First-principles data

PET-MAD-S 1.6 (machine-learned potential) predicts that rhombohedral In2Mg2O5 (R3m) (+3% [0001] uniaxial strain) has an average volume per atom of 13 Å³/atom.
r²SCAN predicts that tetragonal Sn2ZnLaSi (I4mm) has an average volume per atom of 24 Å³/atom.
r²SCAN gives TaCoSi (Cmcm) an average volume per atom of 13 Å³/atom.
rVV10 predicts that NiCuAl2 (I-4m2) has an average volume per atom of 13 Å³/atom.
GFN1-xTB (tight binding) predicts that Al4PAs2Sb (R3m) has an average volume per atom of 22 Å³/atom.
MACE-MPA-0 (machine-learned potential) gives orthorhombic ZnAgSr2 (Amm2) an average volume per atom of 32 Å³/atom.
HSE gives Hg4S2SeTe (Cm) an average volume per atom of 29 Å³/atom.
TM gives tetragonal InPbN (P4/nmm) an average volume per atom of 20 Å³/atom.
PET-OMAD-S (machine-learned potential) gives monoclinic WZnO4 an average volume per atom of 11 Å³/atom. When it is measured, the volume is 11.07 Å³/atom (293 K, diffraction).
GGA-PBEsol gives tetragonal CdLi2I4 (P-42m) (+2.4% (001) biaxial strain) an average volume per atom of 36 Å³/atom.
r²SCAN predicts that half-Heusler RhZrSb (+1.5% (110) biaxial strain) has an average volume per atom of 21 Å³/atom.
HISS gives tetragonal Sc2Y2Ge2N (I4/mmm) an average volume per atom of 20 Å³/atom.
rMS-RPBEl predicts that InAl5P4As2 (P3m1) has an average volume per atom of 23 Å³/atom.
HSE predicts that monoclinic CrBaSO (P2_1/m) has an average volume per atom of 20 Å³/atom.
AM05 gives trigonal W5Mo4 (P-3m1) an average volume per atom of 15 Å³/atom.
HSE gives Co6ZnGaPb4 (P6/mmm) (remark: doubtful: the cell isn't fully relaxed) an average volume per atom of 19 Å³/atom.
GGA-PBEsol predicts that BaGa2H2 (P-3m1) has an average volume per atom of 17 Å³/atom. Experiment gives it a volume of 17.40 Å³/atom (diffraction).
SevenNet-0 (machine-learned potential) gives orthorhombic TlK2Cl3 (Immm) an average volume per atom of 33 Å³/atom.
r2SCAN+rVV10 predicts that tetragonal AlW2 (I4/mcm) has an average volume per atom of 15 Å³/atom.
PET-MAD-S 1.6 (machine-learned potential) predicts that φ-In2Ag (at 2 GPa) has an average volume per atom of 22 Å³/atom. As measured, In2Ag (I4/mcm) at ambient pressure has a volume of 22.17 Å³/atom (diffraction).
MACE-MPA-0 (machine-learned potential) gives tetragonal MoWZr (I4mm) an average volume per atom of 18 Å³/atom.
GGA-PBEsol predicts that rhombohedral ZrCaO3 (R3c) has an average volume per atom of 13 Å³/atom. As measured, ZrCaO3 (Pm-3m) has a volume of 12.99 Å³/atom (diffraction).
HSE predicts that hexagonal ZnTi2N (P6_3/mmc) (-1.2% [1-100] uniaxial strain) has an average volume per atom of 13 Å³/atom.
PET-OMAD-S (machine-learned potential) gives tetragonal Ag2BaS2 (I4_1/amd) an average volume per atom of 26 Å³/atom. Experiment gives Ag2BaS2 (P-3m1) a volume of 23.97 Å³/atom (diffraction).
BEEF-vdW gives monoclinic ordered Ta0.75Nb0.25As (C2) an average volume per atom of 18 Å³/atom.
r2SCAN+rVV10 gives trigonal Cd2MgF6 (P-31m) an average volume per atom of 13 Å³/atom.
BEEF-vdW predicts that SrCuGe (P63/mmc) has an average volume per atom of 24 Å³/atom.
r2SCAN+D3(BJ) predicts that monoclinic SrGeAs2O8 (C2/m) has an average volume per atom of 13 Å³/atom.
PET-OMAD-S (machine-learned potential) predicts that orthorhombic ordered PtSi0.5Ge0.5 (Pmc2_1) has an average volume per atom of 16 Å³/atom.
HSEsol gives tetragonal Cu8Ag (I4/mmm) an average volume per atom of 12 Å³/atom.
GGA-PBEsol gives hexagonal diamond Si (-2% (11-20) biaxial strain) an average volume per atom of 19 Å³/atom. In the lab, unstrained Si (Fd-3m) shows a volume of 20.02 Å³/atom (298 K, diffraction).
LDA predicts that trigonal Sn6SiC (P3m1) has an average volume per atom of 27 Å³/atom.